Formula; Space group; System; Theory; Remark; Result; measured
Co2Pt4AuCu; P4mm; -; EAM (force field); -; volume per atom 13.7 A^3/atom; -
rhombohedral TlAgMnSnI6; R3; -; MACE-MPA-0 (machine-learned potential); without LO-TO splitting; ω_max(Γ) 117 cm⁻¹; -
hexagonal SrVB4; P6/mmm; in the SrTiB4 lattice; r²SCAN; -; "average nearest-neighbor distance 2.092 Å; average of the 12 shortest interatomic distances from the V site 2.360 Å"; -
cubic ErZrCo2; Fm-3m; +3% (110) biaxial strain, out-of-plane dimension fixed; HSE; -; calculated band gap 0.00 eV; -
LaO2; Fm-3m; -; DFT-LDA; -; volume per atom 14.8 A^3/atom; -
trigonal Ni2CuIn2; P-3m1; -; r²SCAN; -; volume per atom 15.8 A^3/atom; -
rhombohedral Mg2YbWO6; R3; -; r²SCAN; -; "mass density 7.538 g/cc; average nearest-neighbor distance 1.979 Å; unit-cell parameter a 5.247 Å; cell length c 13.90 Å; average of the 6 shortest interatomic distances from the Yb site 2.317 Å"; -
tetragonal CuZrP2; P4/nmm; 1.5 GPa; WC; -; DOS near E_F (about ±0.2 eV) 0.330 states/eV per atom; -
orthorhombic ZrSi3C4; Amm2; -; MACE-MPA-0 (machine-learned potential); -; "G_H 54.89 GPa; VRH Young's modulus 150.1 GPa; Poisson's ratio ν_H in the Hill approximation 0.368; longitudinal wave speed c_L in a polycrystal 8.209 km/s; transverse sound velocity v_t of the polycrystalline aggregate 3.755 km/s; θ_D^el 551.6 K"; -
tetragonal Rb2InBr4Cl; I4mm; -; HSE; -; volume per atom 39.2 A^3/atom; -
ZrPtS3Se; Pm; -; rev-vdW-DF2; doubtful; electron band mass 0.44 m_0; -
monoclinic HfTaSnS6; Cm; -; HSE06+D3(BJ); -; DOS near E_F (about ±0.2 eV) 0.151 states/eV per atom; -
tetragonal Mo8Cr; I4/mmm; -; GGA-PBEsol; -; DOS near E_F (about ±0.2 eV) 0.629 states/eV per atom; -
orthorhombic Pt3Cu5; Cmmm; -; r²SCAN; -; volume per atom 13.0 A^3/atom; -
tetragonal TaTiCo4Mo2; P-4m2; -; r²SCAN; -; DOS near E_F (about ±0.2 eV) 0.985 states/eV per atom; -
monoclinic HfTi3O8; Cm; under biaxial strain of +2% in the (100) plane; PET-OMat-S+D3(BJ) (machine-learned potential); -; volume per atom 12.3 A^3/atom; -
tetragonal Zr4Pd4Cu4Ga2AlIn; I-42m; -; r²SCAN; -; DOS near E_F (about ±0.4 eV) 0.391 states/eV per atom; -
orthorhombic AlO; Imm2; -; TASK; -; hole effective mass (harmonic mean over directions) 1.215 m_0; -
rhombohedral Ti3PtS8; R-3m; -; HSE06+D3(BJ); -; calculated lowest direct bandgap 0.779 eV; -
orthorhombic NiPtSi4; P21212; -; rMS-RPBEl; -; DOS near E_F (about ±0.4 eV) 0.334 states/eV per atom; -
rhombohedral FeIn2SnO6; R-3; treated as non-magnetic; PBEsol+U; -; DOS near E_F (about ±0.4 eV) 0.426 states/eV per atom; -
corundum-type Mg4Ta2O9; -; under biaxial strain of +2% in the (11-20) plane; SevenNet-0 (machine-learned potential); -; volume per atom 11.4 A^3/atom; unstrained Mg4Ta2O9 (P-3c1): volume 10.82 Å³/atom (diffraction)
TiAu2; P6/mmm; -; r²SCAN; -; "DOS near E_F (about ±0.2 eV) 0.683 states/eV per atom; average band velocity magnitude at E_F 4.469 10⁵ m/s; G_H 39.60 GPa; VRH Young's modulus 110.0 GPa; stiffness matrix element C11 252.7 GPa; stiffness matrix element C12 186.9 GPa"; -
hexagonal MnCN2; P63/mmc; in the CoCN2 lattice; PBEsol+DMFT; -; "max. long-lived d moment (PM state) 4.461 μ_B; largest instantaneous d-shell magnetic moment 4.522 μ_B"; -